GeF4 (I-43m)
functional: DFT-HSE06
computed bandgap: 8.01 eV

Ba14Tm5TaO24 (R-3)
functional: DFT-HSE06
remark: 4f levels left out
computed bandgap: 4.72 eV

tetragonal scheelite BiVO4 (I41/a)
functional: r2SCAN+U
computed bandgap: 2.45 eV

KAg3F4 (Pm-3m)
functional: DFT-HSE06
computed bandgap: 2.13 eV

KBiCl2F6 (P63/mmc)
functional: DFT-HSE06
computed bandgap: 2.77 eV

Sr3Ga2P4 (Pnnm)
functional: DD-RSH-CAM with spin-orbit coupling
computed bandgap: 1.30 eV

Sc2SnB2 (P-6m2), no spin
functional: DFT-PBE
computed bandgap: 0.00 eV

Li2CuTaSe4 (P-42m)
functional: DFT-HSE06
computed bandgap: 2.77 eV

RbTl4F5 (I-4)
functional: PBE0
computed bandgap: 4.16 eV

KAg2NbS4 (I-42m)
functional: r2SCAN+rVV10
computed bandgap: 0.57 eV

ordered Sr0.75Ca0.25O (Cmmm)
functional: DFT-HSE06
computed bandgap: 4.81 eV

K2LiVO4 (C2/m)
functional: DD-r2SCANH
computed bandgap: 7.76 eV

BiTh3Se4Cl (Pm)
functional: HSEsol
computed bandgap: 0.26 eV

Ba2LaCoO (C2/m)
functional: DFT-r2SCAN
computed bandgap: 0.00 eV

HfClF3 (C2/m)
functional: DFT-HSE06
computed bandgap: 5.76 eV

Cs2HgCl4 (I4/mmm)
functional: DD-r2SCANH with spin-orbit coupling
computed bandgap: 3.95 eV

BaFe2O6 (P-31m)
functional: r2SCAN+U
computed bandgap: 1.57 eV

CsKMn2P2 (P4/nmm)
functional: DFT-r2SCAN
computed bandgap: 1.10 eV

RbFe(CO3)2 (R-3m)
functional: DFT-r2SCAN
computed bandgap: 1.32 eV

Cs3Co2S5 (C2/m)
functional: DFT-r2SCAN
computed bandgap: 0.33 eV

RbRa2Br5 (I4/mcm)
functional: r2SCAN+rVV10
computed bandgap: 4.69 eV

CsLaCu2S4 (Pc)
functional: DFT-r2SCAN
computed bandgap: 1.47 eV

enargite-type Cu3PS4
functional: an optimally tuned hybrid with spin-orbit coupling
computed bandgap: 2.35 eV

PbHfO3 (Pnma)
functional: r2SCAN+rVV10
computed bandgap: 2.38 eV
measured: PbHfO3 (perovskite, Pbam): band gap 3.4 eV (optical measurement)

Na2ThTeO6 (P42)
functional: DFT-r2SCAN
computed bandgap: 3.62 eV

AgInS2 (I-4m2)
functional: DFT-PBE
computed bandgap: 2.69 eV
measured: AgInS2 (phase not stated): band gap 1.87 eV (approximate)

LiAl(SO4)2 (C2)
functional: DFT-HSE06
computed bandgap: 7.76 eV

LiZnInN2 (P-4m2)
functional: DFT-HSE06
computed bandgap: 1.01 eV

Tl3GaF6 (C2/m)
functional: DFT-HSE06
computed bandgap: 4.60 eV

SrGeTeO6 (P312)
functional: DFT-r2SCAN
computed bandgap: 4.00 eV

RbBC4N4 (I41/a)
functional: DFT-r2SCAN
computed bandgap: 6.71 eV

K2MnMo2O8 (P1)
functional: r2SCAN+U
computed bandgap: 3.13 eV